Computed values

[PW91] Bi2O2Se in I4/mmm: elastic stiffness constant C33 = 111.6 GPa, elastic stiffness constant C44 = 9.56 GPa
[r²SCAN+rVV10] Sn2SiC in R3m: near-Fermi-level density of states (DOS, window half-width ≈ 0.2 eV) = 0.410 states/eV per atom, avg. Fermi velocity v_F = 7.297 10⁵ m/s
[PET-OMAD-S (machine-learned potential)] Ti3HfSi8 in Amm2: minimum optical phonon frequency ω_min at the Γ point (imaginary modes negative) = 154.6 cm-1
[DFT (PBEsol)] ScTiH4 in R-3m: near-Fermi-level density of states (DOS, window half-width ≈ 0.2 eV) = 0.330 states/eV per atom
[DFT (PBE)] wolframite nickel tungstate, under uniaxial strain of +1.2% in the [100] direction: volume per atom = 11.0 Å³ per atom; vs observed: unstrained NiWO4 (P2/c): volume = 10.65 Å³/atom (diffraction)
[DFT (PBE)] Zn3Au in Pm-3m, constrained to the AuCu3 lattice (remark: doubtful): near-Fermi-level density of states (DOS, window half-width ≈ 0.2 eV) = 0.220 states/eV per atom
[PET-OMat-S (machine-learned potential)] Nd2O3 in P-3m1, +1% biaxial strain in the (0001) plane: volume per atom = 15.8 Å³ per atom; vs observed: unstrained Nd2O3 (P321): volume = 15.35 Å³/atom (diffraction)
[rigid-ion Morse (force field)] akimotoite (magnesium metasilicate), -1.5% isotropic strain within the (0001) plane: minimum optical phonon frequency ω_min at the Γ point (imaginary modes negative) = 211.4 cm-1
[DFT (PBEsol)] Zr3Si3N8 in P-6: electron effective mass m* = 0.47 m0
[DFT (PBEsol)] Al2ScGaO6 in R3, +1% isotropic strain within the (0001) plane: strain energy per atom = 2.637 meV atom⁻¹, avg. in-plane stress (+ = tension) = 4.756 GPa
[DFT-LDA] AuAl in Fd-3m, on the lattice of LiAl: minimum optical phonon frequency ω_min at the Γ point (imaginary modes negative) = 122.7 cm-1
[HSE06@PBE] GaInSe2, freestanding sheet, +1% uniaxial strain along the shortest lattice vector (remark: doubtful): EA = 4.11 eV